- dhcp Co: EAM (force field) atomic volume 11.2 Å^3/atom [experimental value: Co (Fm-3m): volume = 11.13 Å³/atom (291 K, diffraction)]
- orthorhombic Ag (Cmcm): PBE atomic volume 17.9 Å^3/atom [experimental value: Ag (Fm-3m): volume = 17.05 Å³/atom (293 K, diffraction)]
- orthorhombic CsPbCl3 (Amm2): PBE atomic volume 36.7 Å^3/atom [experimental value: CsPbCl3 (Pm-3m): volume = 35.22 Å³/atom (diffraction)]
- WHfO4 (Pmn21): PBE atomic volume 12.2 Å^3/atom
- monoclinic W2MoS4Se2 (Cm): PBE+D3(BJ) atomic volume 18.1 Å^3/atom
- NiPdSi (Amm2): PBEsol atomic volume 12.5 Å^3/atom
- monoclinic ReCoSi2 (P2_1): PBEsol atomic volume 12.3 Å^3/atom
- tetragonal Mo2CuNiAl8 (P4/mmm): LDA atomic volume 16.6 Å^3/atom